{"compound": "Ti2CS MAX phase", "method": "r2SCAN+D4", "elastic modulus C33 [GPa]": 385, "elastic modulus C44 [GPa]": 169, "elastic modulus C66 [GPa]": 127}
{"compound": "Pd", "method": "PBE+D3", "elastic modulus C33 [GPa]": 233, "elastic modulus C44 [GPa]": 73.4, "elastic modulus C66 [GPa]": 73.4, "experiment": "C44 70.8 GPa (fcc, single crystal)"}
{"compound": "GdFe3(BO3)4", "space_group": "R32", "method": "revPBE", "elastic modulus C33 [GPa]": 178, "elastic modulus C44 [GPa]": 37.8, "elastic modulus C66 [GPa]": 58.3}
{"compound": "spherocobaltite (CoCO3)", "method": "PBE0", "elastic modulus C33 [GPa]": 156, "elastic modulus C44 [GPa]": 51.6, "elastic modulus C66 [GPa]": 76.1}
{"compound": "L12 Cu3Au", "method": "revPBE+D3", "elastic modulus C33 [GPa]": 227, "elastic modulus C44 [GPa]": 95.8, "elastic modulus C66 [GPa]": 95.8, "experiment": "C44 66.3 GPa (single crystal)"}
{"compound": "LaRu4Sb12", "space_group": "Im-3", "method": "AM05", "elastic modulus C33 [GPa]": 210, "elastic modulus C44 [GPa]": 41.8, "elastic modulus C66 [GPa]": 41.8}
{"compound": "AlTi4N3 MAX phase", "method": "GGA-PBEsol", "elastic modulus C33 [GPa]": 385, "elastic modulus C44 [GPa]": 169, "elastic modulus C66 [GPa]": 162}
{"compound": "gahnite (ZnAl2O4)", "method": "r2SCAN+rVV10", "elastic modulus C33 [GPa]": 309, "elastic modulus C44 [GPa]": 149, "elastic modulus C66 [GPa]": 149, "experiment": "C44 139 GPa (spinel, single crystal, 298 K, Brillouin scattering)"}
{"compound": "stibnite Sb2S3", "space_group": "Pnma", "method": "r2SCAN+D3", "elastic modulus C33 [GPa]": 44.9, "elastic modulus C44 [GPa]": 32.2, "elastic modulus C66 [GPa]": 8.8}
{"compound": "Ti2AlC MAX phase", "space_group": "P6_3/mmc", "method": "PBE+D3", "elastic modulus C33 [GPa]": 295, "elastic modulus C44 [GPa]": 122, "elastic modulus C66 [GPa]": 128}
{"compound": "CdTe", "method": "B3LYP", "elastic modulus C33 [GPa]": 46.6, "elastic modulus C44 [GPa]": 20.3, "elastic modulus C66 [GPa]": 20.3, "experiment": "C44 19.6 GPa (zincblende, 77 K)"}
{"compound": "scheelite LiYF4", "method": "vdW-DF-cx", "elastic modulus C33 [GPa]": 160, "elastic modulus C44 [GPa]": 34.5, "elastic modulus C66 [GPa]": 18.6, "experiment": "C33 156 GPa (ultrasonic), C44 40.9 GPa (single crystal), C66 17.7 GPa (ultrasonic)"}
{"compound": "spodumene (LiAlSi2O6)", "method": "PBE0", "elastic modulus C33 [GPa]": 280, "elastic modulus C44 [GPa]": 103, "elastic modulus C66 [GPa]": 79.1}
{"compound": "rock-salt LaS", "space_group": "Fm-3m", "method": "revPBE+D3", "elastic modulus C33 [GPa]": 226, "elastic modulus C44 [GPa]": 20.2, "elastic modulus C66 [GPa]": 20.2}
{"compound": "PrAlO3", "space_group": "R-3c", "method": "r2SCAN0", "elastic modulus C33 [GPa]": 457, "elastic modulus C44 [GPa]": 137, "elastic modulus C66 [GPa]": 118}
{"compound": "hcp Hf", "space_group": "P6_3/mmc", "method": "r2SCANh", "elastic modulus C33 [GPa]": 212, "elastic modulus C44 [GPa]": 70.9, "elastic modulus C66 [GPa]": 67.6, "experiment": "C33 203.5 GPa (hcp, single crystal, 73 K, contains 4.1 mass% Zr), C44 55.7 GPa (single crystal, 300 K), C66 55.1 GPa (hcp, single crystal, 173 K, contains 4.1 mass% Zr)"}
{"compound": "Ag", "method": "DFT-LDA", "elastic modulus C33 [GPa]": 167, "elastic modulus C44 [GPa]": 58.6, "elastic modulus C66 [GPa]": 58.6, "experiment": "C44 46 GPa (cubic, single crystal, 298 K)"}
{"compound": "gamma-CuBr", "space_group": "F-43m", "method": "r2SCAN+D4", "elastic modulus C33 [GPa]": 60.0, "elastic modulus C44 [GPa]": 16.5, "elastic modulus C66 [GPa]": 16.5, "experiment": "C44 14.7 GPa"}
{"compound": "dhcp La", "space_group": "P63/mmc", "method": "vdW-DF2", "elastic modulus C33 [GPa]": 50.6, "elastic modulus C44 [GPa]": 12.7, "elastic modulus C66 [GPa]": 12.9}
{"compound": "Al", "space_group": "Fm-3m", "method": "r2SCAN+D4", "elastic modulus C33 [GPa]": 150, "elastic modulus C44 [GPa]": 50.7, "elastic modulus C66 [GPa]": 50.7, "experiment": "C44 28 GPa (fcc)"}
{"compound": "hexagonal CrH", "space_group": "P6_3/mmc", "method": "revTPSS", "elastic modulus C33 [GPa]": 492, "elastic modulus C44 [GPa]": 201, "elastic modulus C66 [GPa]": 141}
{"compound": "Cs2AgBiBr6", "space_group": "Fm-3m", "method": "r2SCAN meta-GGA", "elastic modulus C33 [GPa]": 41.4, "elastic modulus C44 [GPa]": 8.0, "elastic modulus C66 [GPa]": 8.0, "experiment": "C44 10.1 GPa (single crystal, 293 K, Brillouin light scattering)"}
{"compound": "A15 V3Si", "space_group": "Pm-3n", "method": "vdW-DF-cx", "elastic modulus C33 [GPa]": 246, "elastic modulus C44 [GPa]": 70.6, "elastic modulus C66 [GPa]": 70.6, "experiment": "C44 81 GPa (A15)"}
{"compound": "MgO", "method": "optB88-vdW", "elastic modulus C33 [GPa]": 289, "elastic modulus C44 [GPa]": 148, "elastic modulus C66 [GPa]": 148, "experiment": "C44 155 GPa (periclase, single crystal, 298 K, adiabatic)"}